First-principles data

Formula	Symmetry	System	Functional	Remark	Calculated energy band gap [eV]	lab value
orthorhombic Pt₅NiGe₃(0 1 0) surface	No. 38	5.8 Å thin film	PBEsol	-	0.00	-
orthorhombic CdZnO₂(1 1 0) surface	No. 36	9.1 Å thin film	HSE12	doubtful: the cells may differ in a second way, such as a distortion that only some of them made, so their differences needn't come from the stated change	2.25	-
orthorhombic BaAg₂SiSe₂Te₂(1 1 0) surface	No. 42	10.9 Å thin film	HISS	-	2.31	-
VPd2Zn	P4/mmm	(110) surface, 7.7 Å film	PBEsol	-	0.00	-
B1 CoC	-	-	MS-B86bl	-	0.00	-
Y4AgZn	P4/mmm	(110) surface, 5.0 Å film	PBEsol	-	0.00	-
monoclinic InAl₂As₃	No. 8	-	DD-r²SCANH	-	2.05	-
cubic Mg₂NiAg(1 1 0) surface	No. 225	11.1 Å thin film	PBEsol	-	0.00	-
triclinic Fe₂Sn₁₃(1 0 0) surface	No. 2	13.6 Å thin film	N12	-	0.00	-
hexagonal Ti₄C₂PSe(112̄0) surface	No. 187	4.8 Å thin film	HSE06	-	0.00	-
tetragonal BaO	No. 129	-	r2SCAN	-	4.12	BaO (Fm-3m): band gap = 4.2 eV (single crystal)
WCr	P4/nmm	(001) surface, 18.0 Å film	MS-PBEl	-	0.00	-
orthorhombic Rh₂InP(1 0 0) surface	No. 59	7.1 Å thin film	HISS	-	0.00	-
tetragonal Na₂CdTiO₄	No. 82	-	GW (G0W0 from r²SCAN)	-	4.47	-
rhombohedral Cu₂Sb₃(101̄0) surface	No. 167	8.1 Å thin film	HSE06	-	0.00	-
rhombohedral Te₂As₂Se	No. 166	-	HSE03	-	0.72	Te2As2Se (amorphous): optical gap = 1.2 eV (absorption gap extrapolated to 0 K)
cubic Cu₄I₃Cl	No. 215	-	HSE06	doubtful: the pseudopotential, basis or grid may have caused an error	2.12	-
tetragonal K₂MgH₄(1 0 0) surface	No. 139	10.0 Å thin film	r²SCAN+rVV10	-	3.22	-
Co₂PtAl₃	-	thin (110)-oriented layer, around 8 Å in thickness, indices relative to the ordered structure's axes, outermost Al exchanged for Ga	HSE06	-	0.00	-
tetragonal Ti₅ZnSb₂	No. 140	-	HSE06	-	0.00	-
Ag4Au4Ga2Sb	C2/m	-	WC	-	0.00	-
trigonal Cs₂PtF₆(112̄0) surface	No. 164	9.3 Å thin film	TASK	-	2.88	-
rhombohedral Al₅PSb₄(112̄0) surface	No. 160	8.5 Å thin film	HSE06	-	1.40	-
rhombohedral ZnMoF₆	No. 148	-	HSE06	-	2.28	-
tetragonal Al₂CO(1 1 0) surface	No. 122	4.7 Å thin film	LDA	-	0.42	-
InAlGa3Sb5	Cm	-	r²SCAN+D4	-	0.47	-
hexagonal HfN(112̄0) surface	No. 194	7.9 Å thin film	HSE06	-	0.00	bulk HfN (Fm-3m): band gap = 0 eV (a metal, no gap)
tetragonal BaMg₂AuZn(1 0 0) surface	No. 107	9.0 Å thin film	HSE06	-	0.00	-
SrAuP	P-6m2	(11-20) surface, 8.5 Å film	vdW-DF2	-	0.25	-
tetragonal Rb₂K₂OBr₂(1 0 0) surface	No. 139	10.3 Å thin film	PBEsol	-	1.04	-
rhombohedral NaMnCl₃	No. 148	-	HSE03	-	4.95	-
tetragonal NaCdPS₄	No. 82	-	HSEsol	-	3.93	-